Simulation summary

When Fe3B (triiron boride) in I-42m, tetragonal is calculated with DFT (r2SCAN), the density of states within about 0.4 eV of the Fermi energy is 0.550 states/eV per atom, the spin polarisation of the electronic states near the Fermi level is -33.23 % and the maximum local spin moment is 2.671 Bohr magnetons. We ran HSE06+D3(BJ) on Hf4ZrS9Te in P3m1 (+1% biaxial strain in the (0001) plane, other dimensions held) and found that its density of states within about 0.4 eV of the Fermi energy is 0.147 states/eV per atom. We ran DFT (r2SCAN) on Zr3TiSb2As2 in P-3m1 (P3m1 order with 5% unlike pairs) (remark: doubtful: a label or description may not fit the structure that was computed) and found that its density of states within about 0.4 eV of the Fermi energy is 0.371 states/eV per atom and its total energy with respect to the P3m1 configuration with 20% unlike-atom pairs is 2.386 meV atom⁻¹. We ran r2SCAN+D3(BJ) on Mo3 Nb1 S1 Se7 in Pm, monoclinic and found that its density of states within about 0.4 eV of the Fermi energy is 0.324 states/eV per atom. When As2 Bi1 In4 in P1, triclinic (cell parameters taken from Sn4BiAs2) is calculated with BEEF-vdW, the density of states within about 0.4 eV of the Fermi energy is 0.381 states/eV per atom. We ran DFT (r2SCAN) on Gd1 Li1 Mg2 in I4/mmm, tetragonal (cell parameters taken from Mg2GdAg) and found that its density of states within about 0.4 eV of the Fermi energy is 0.536 states/eV per atom and its maximum local spin moment is 7.641 Bohr magnetons. We ran hybrid DFT (HSE06) on NpH3 (neptunium trihydride) in P-3m1, trigonal (+2.4% equibiaxial strain in (0001)) and found that its density of states within about 0.4 eV of the Fermi energy is 0.228 states/eV per atom. When Bi2 Sb1 Zr3 in Cmcm, orthorhombic (uniaxial [010] strain of -3%) is calculated with hybrid DFT (HSE06), the density of states within about 0.4 eV of the Fermi energy is 0.474 states/eV per atom and the uniaxial normal stress (compression negative) is -6.029 GPa. When hexagonal Mn5Ge3 (+2.4% equibiaxial strain in (0001)) is calculated with DFT (LDA), the density of states within about 0.4 eV of the Fermi energy is 0.976 states/eV per atom, the spin polarisation of the electronic states near the Fermi level is -1.26 % and the maximum local spin moment is 2.825 Bohr magnetons. Experimentally, unstrained Mn5Ge3 (hexagonal D8_8 (Mn5Si3 type), P63/mcm) has an ordered moment of 2.82 μB (single crystal, for Mn, 2 K, isothermal dc magnetization). We ran r2SCAN+rVV10 on Nb2GaSn3 in Fdd2 and found that its density of states within about 0.4 eV of the Fermi energy is 0.489 states/eV per atom. When Al1 Cd2 Ga1 Hf2 Ti2 in Pmm2, orthorhombic (cell parameters taken from Hf2Ti2In2AlGa) is calculated with r2SCAN+SOC, the density of states within about 0.4 eV of the Fermi energy is 0.845 states/eV per atom. When La1 Ni6 Pt4 Y1 in Immm, orthorhombic (ferromagnetic (010) sheets with alternating magnetization) is calculated with DFT (PBEsol), the density of states within about 0.4 eV of the Fermi energy is 1.062 states/eV per atom, the spin polarisation of the electronic states near the Fermi level is -11.22 %, the maximum local spin moment is 0.195 Bohr magnetons and the ΔE relative to the ferromagnetic (FM) start is -0.33 meV per Ni atom. When orthorhombic perovskite CaVO3 (at 4 GPa) is calculated with DFT (PBEsol), the density of states within about 0.4 eV of the Fermi energy is 0.359 states/eV per atom, the spin polarisation of the electronic states near the Fermi level is 11.71 % and the maximum local spin moment is 0.174 Bohr magnetons. When Fe6 Ni7 Pt1 in P4/mmm, tetragonal is calculated with DFT (PBEsol), the density of states within about 0.4 eV of the Fermi energy is 0.926 states/eV per atom, the spin polarisation of the electronic states near the Fermi level is -33.81 % and the maximum local spin moment is 2.611 Bohr magnetons. We ran rVV10 on C8H6N2O2Te4 in P-1, triclinic ((010) plane strained biaxially by +2%, remaining dimensions unchanged) and found that its density of states within about 0.4 eV of the Fermi energy is 0.112 states/eV per atom, its energy difference ΔE with respect to the unstrained lattice is 1.250 meV atom⁻¹ and its mean in-plane stress σ_∥ (positive = tensile) is 0.629 GPa. When Cd2 Pd2 Pt1 Se8 in C2/m, monoclinic is calculated with DFT (PBEsol), the density of states within about 0.4 eV of the Fermi energy is 0.335 states/eV per atom. We ran HSE12s on Au3 Co3 Sn2 in Pm, monoclinic and found that its density of states within about 0.4 eV of the Fermi energy is 0.248 states/eV per atom and its maximum local spin moment is 1.991 Bohr magnetons. We ran DFT (r2SCAN) on Hg5 Mg1 Se6 in R32, rhombohedral (cell parameters taken from MgPb5Se6) and found that its density of states within about 0.4 eV of the Fermi energy is 0.281 states/eV per atom. When Co4 Fe4 Mn1 Pt3 in Pmmm, orthorhombic is calculated with hybrid DFT (HSE06) (remark: doubtful: it relaxed to a cell whose proportions differ from the given one's by over 8%), the density of states within about 0.4 eV of the Fermi energy is 0.344 states/eV per atom, the spin polarisation of the electronic states near the Fermi level is -44.17 % and the maximum local spin moment is 4.113 Bohr magnetons. We ran DFT (LDA) on HgSnBi2 in Pm-3m and found that its density of states within about 0.4 eV of the Fermi energy is 0.543 states/eV per atom. We ran DFT (r2SCAN) on Au2 In1 Sb1 in P2_1/m, monoclinic (60% unlike-species pairs, P21/m ordering) and found that its density of states within about 0.4 eV of the Fermi energy is 0.400 states/eV per atom. When Cr4 V3 in R-3, rhombohedral (uniaxial [0001] strain of -0.5%) is calculated with DFT (r2SCAN), the density of states within about 0.4 eV of the Fermi energy is 0.869 states/eV per atom, the energy difference ΔE with respect to the unstrained lattice is 0.147 meV atom⁻¹ and the uniaxial normal stress (compression negative) is -0.698 GPa. We ran TM on copper aluminate spinel (uniaxial [111] strain of +1%) and found that its density of states within about 0.4 eV of the Fermi energy is 0.427 states/eV per atom, its spin polarisation of the electronic states near the Fermi level is -86.32 % and its maximum local spin moment is 0.659 Bohr magnetons. When Ir2 Mg1 O6 in P-42_1m, tetragonal is calculated with LAK, the density of states within about 0.4 eV of the Fermi energy is 0.511 states/eV per atom. We ran hybrid DFT (HSE06) on Fe4Co4SiGe3 in Pm and found that its density of states within about 0.4 eV of the Fermi energy is 0.306 states/eV per atom, its spin polarisation of the electronic states near the Fermi level is -24.00 % and its maximum local spin moment is 3.071 Bohr magnetons. We ran DFT (r2SCAN) on Mg2Ga in Pnma and found that its density of states within about 0.4 eV of the Fermi energy is 0.286 states/eV per atom and its energy difference ΔE with respect to the P-62c phase is 6.49 meV atom⁻¹. We ran r2SCAN+SOC on Lu5 Ni2 Ru4 Y1 in I4/mmm, tetragonal (at 4.5 GPa) and found that its density of states within about 0.4 eV of the Fermi energy is 0.472 states/eV per atom. When O5 Ru4 in Cmcm, orthorhombic is calculated with DFT (r2SCAN), the density of states within about 0.4 eV of the Fermi energy is 0.727 states/eV per atom. We ran DFT (PBEsol) on As1 Cr1 O1 Si1 in Pmmn, orthorhombic (90° spin spiral) and found that its density of states within about 0.4 eV of the Fermi energy is 0.310 states/eV per atom, its maximum local spin moment is 3.338 Bohr magnetons and its E − E(FM start) is -49.96 meV per Cr atom. When As2 In3 N1 in P3m1, trigonal (at 4 GPa) is calculated with DFT (LDA), the density of states within about 0.4 eV of the Fermi energy is 0.120 states/eV per atom. We ran DFT (LDA) on CrPt4 in P-1 (-1.2% biaxial strain in the (100) plane) and found that its density of states within about 0.4 eV of the Fermi energy is 1.193 states/eV per atom and its maximum local spin moment is 2.120 Bohr magnetons. We ran HSEsol on Fe2 Ir3 in C2/m, monoclinic (all spins aligned parallel) and found that its density of states within about 0.4 eV of the Fermi energy is 0.639 states/eV per atom, its spin polarisation of the electronic states near the Fermi level is -16.28 % and its maximum local spin moment is 3.370 Bohr magnetons.